Computed values

DFT-r2SCAN run on Cu2Pd4S (P4/mmm) finished: imaginary part of the interband dielectric function averaged over 800–2500 nm = 38.2, mean absorption cross section per unit volume of a small sphere in water at wavelengths from 700 to 1350 nm = 4.3 μm² per μm³, mean absorption cross section per unit volume of a small sphere in water at wavelengths from 400 to 700 nm = 17.5 μm² per μm³
r²SCAN+rVV10 run on chalcopyrite-ordered As2GaIn finished: bulk modulus B_0 = 67 GPa
DFT-r2SCAN run on Y2MgHf6O16 (R-3) finished: bulk modulus B_0 = 197 GPa
DFT-r2SCAN run on gallium(II) sulfide (R3m) finished: cell volume per atom = 22.6 Å3/atom; vs experiment: GaS (P63/mmc): volume 21.57 Å³/atom (diffraction)
DFT-r2SCAN run on CuLi4Si2Zn (I-42d) finished: shear modulus = 56 GPa, elastic modulus = 131 GPa
DFT-r2SCAN run on Ba3O2Rb (P21/m) finished: bulk modulus B_0 = 6 GPa
r²SCAN+rVV10 run on InO6W2 (Fm-3m) finished: ΔE_f = -2.00 eV/atom
DFT-r2SCAN run on Al2Ru (I4/mmm) finished: calculated density = 6.26 g/cm3, energy relative to competing phases = 20 meV atom⁻¹, cohesive energy = 5.24 eV/atom, density of states at the Fermi level = 0.04 per eV per atom; vs experiment: Al2Ru (Fddd): density 6.206 g/cm³ (X-ray)
DFT-r2SCAN run on Na2Hg7 (R-3m), no spin finished: shear modulus = 6.2 GPa, elastic modulus = 17.2 GPa
DFT-r2SCAN run on spinel cadmium gallate finished: calculated E_gap = 2.35 eV; vs experiment: band gap 3.5 eV (powder, diffuse reflectance)
DFT-HSE06 run on Mg2ZnSb2 (P3m1) (remark: without spin-orbit coupling) finished: calculated E_gap = 0.25 eV
r²SCANh run on CdGe4SeTe4 (P3m1) finished: calculated lowest direct bandgap = 1.39 eV, calculated E_g^SOC = 1.09 eV, calculated density = 5.85 g/cm3, energy relative to competing phases = 66 meV atom⁻¹
r²SCAN, for the best-conducting or the mean polarisation run on O8TaTi3 (P-4m2) finished: lowest plasmon energy (best-conducting or mean polarization) = 1.35 eV
r²SCAN+U, at 300 K with vibrations run on ilmenite-type NiMnO3 (R-3) finished: mean atomic volume at room temperature including lattice vibrations from r2SCAN with a Hubbard U correction = 9.58 Å3/atom
r²SCANh, of the electrons alone, at long wavelengths run on CdMgO2 (R-3m) finished: linear birefringence = 0.030, index of refraction = 1.989
DFT-r2SCAN run on Al3Ca2O6 (I-43m) finished: total magnetic moment per atom = 0.00 μ_B/atom
r²SCAN+rVV10 run on LiAg3Si2O6 (Pc) finished: cell volume per atom = 12.4 Å3/atom
DFT-r2SCAN run on Th6Ni5Bi8 (I-4) finished: bulk modulus B_0 = 95 GPa
DFT-r2SCAN run on PdScTe (F-43m) finished: calculated density = 7.02 g/cm3, energy relative to competing phases = 322 meV atom⁻¹, cohesive energy = 4.33 eV/atom, density of states at the Fermi level = 0.78 per eV per atom
r²SCAN+rVV10 run on VW2Se2S2 (P-1) finished: ΔE_f = -0.72 eV/atom
DFT-HSE06 run on MgO6Sr2Te (R-3m) finished: calculated E_gap = 5.02 eV
DFT-r2SCAN run on B5CMg3 (P-6m2) finished: highest Γ-point phonon frequency without LO–TO splitting = 817 cm⁻¹
DFT-r2SCAN run on BeCa2F2Si (P63/mmc) finished: ε(0) = 12.4
DFT-r2SCAN run on rutile GeO2 (P42/mnm), temperature: 300 finished: c-axis phonon thermal conductivity κ_ph at room temperature (Boltzmann transport equation, r²SCAN meta-GGA) = 62.23 W m⁻¹ K⁻¹; vs experiment: GeO2 (P42/mnm): thermal conductivity 52.9 W/(m K) (film, 1100 nm, along c, 300 K, time-domain thermoreflectance)